With HSE06, we obtain for AgCl₃Na₂ (001) (space group I4/mmm, #139) (8.3 Å thick film) a calculated minimum direct band gap of 5.006 eV. Calculations on niobium(III) oxide (101̄1) (space group R3̄, #148) (12.5 Å thick film) with HSE06 yield a calculated minimum direct band gap of 1.093 eV. Calculations on a sheet of GaInSeTe (space group P3m1, #156) (1L) with TASK yield a calculated minimum direct band gap of 1.385 eV. Calculations on CaHgO₂ (112̄0) (space group P6₃/mmc, #194) (8.9 Å thick film) with HSE06 yield a calculated minimum direct band gap of 3.696 eV. Calculations on AlN₂Sc (space group P3m1, #156) with HSE12 yield a calculated minimum direct band gap of 4.764 eV. With HISS, we obtain for HfMgO₆Y₂ (010) (space group P2₁/c, #14) (5.7 Å thick film) a calculated minimum direct band gap of 5.131 eV. Calculations on AsSr (100) (space group Immm, #71) (13.7 Å thick film) with HSE06 yield a calculated minimum direct band gap of 0.902 eV. Calculations on N₄OSr₈ (space group F4̄3m, #216) with HISS+SOC yield a calculated minimum direct band gap of 1.129 eV and a harmonic average of the effective mass of holes over crystal directions of 0.772 m_0. With HSE06, we obtain for the (100) surface of SrGeOSe2 (space group P212121) (4.6 Å film) a calculated minimum direct band gap of 3.387 eV. In the lab, bulk SrGeOSe2 (P212121) shows a band gap of 3.16 eV (UV-vis diffuse reflectance). With HSE06, we obtain for a (001) film of lithium ytterbium oxide (ca. 7 Å thick, outermost ytterbium exchanged for yttrium) (remark: doubtful; 4f levels left out) a calculated minimum direct band gap of 4.481 eV. With GGA-PBEsol, we obtain for AlPd₂SbZr₂ (space group I4̄2d, #122) a calculated minimum direct band gap of 0.559 eV. Calculations on Rb2TlBr3 (space group Immm) with HSE12 yield a calculated minimum direct band gap of 4.960 eV and a harmonic average of the effective mass of holes over crystal directions of 1.067 m_0.